Calculated properties

A neutral Ga vacancy (site 4 of 4) in In2Ga2P3As [P1] (32-atom cell) was studied in DFT (LDA), where its maximum local spin moment equals 0.489 Bohr magnetons. rhombohedral KVS2O8 [R-3, #148] was studied in DFT (r2SCAN), where its maximum local spin moment equals 1.675 Bohr magnetons. Within HLE16, trigonal RbGeVCl6 [P312, #149] is found to have a maximum local spin moment of 2.502 Bohr magnetons. monoclinic Cr2Ga2Se3S3 [Cm, #8] was studied in hybrid DFT (HSE06), where its maximum local spin moment equals 3.113 Bohr magnetons. Within hybrid DFT (HSE06), a neutral Rb vacancy (site 1 of 2) in RbTe [P-62m] (36-atom cell) is found to have a maximum local spin moment of 0.094 Bohr magnetons. Within PBEsol+U, GeCu2O4 [C2/c] is found to have a maximum local spin moment of 0.692 Bohr magnetons. Experimentally, GeCu2O4 (I41/amd) has an ordered moment of 0.89 μB (for Cu, 2 K, neutron powder diffraction). Within r2SCAN+rVV10, monoclinic MnVSe3 [Pm, #6] is found to have a maximum local spin moment of 3.796 Bohr magnetons. Within PBEsol+SOC, rhombohedral MgMn2F6 [R-3, #148] is found to have a maximum local spin moment of 4.553 Bohr magnetons and a largest orbital moment magnitude on any atom of 0.000 Bohr magnetons. Rh2O3(II)-type iron sesquioxide was studied in BEEF-vdW (remark: doubtful: the moment doesn't fit the electron count, so bands are partly filled on this k-mesh), where its maximum local spin moment equals 3.496 Bohr magnetons. Experiment gives Fe2O3 (α, corundum, R-3c) an ordered moment of 5 μB (for Fe). A B dopant on a Se site (B_{Se}) (site 2 of 2) in ε-indium monoselenide (1/16 substitution) was studied in r2SCAN+D3(BJ) (remark: doubtful), where its maximum local spin moment equals 0.299 Bohr magnetons. the hexagonal CsNiI3(10-10) surface [P63/mmc, #194] (d_slab = 20.5 Å) was studied in r2SCAN+rVV10 (remark: not the ground state), where its maximum local spin moment equals 1.433 Bohr magnetons. A (001)-oriented film of yttrium(III) oxide (Y2O3) (≈13 Å thick, Y → Gd substitution at the outermost Y sites) was studied in PBEsol+SOC, where its maximum local spin moment equals 6.714 Bohr magnetons and its largest orbital moment magnitude on any atom equals 0.026 Bohr magnetons.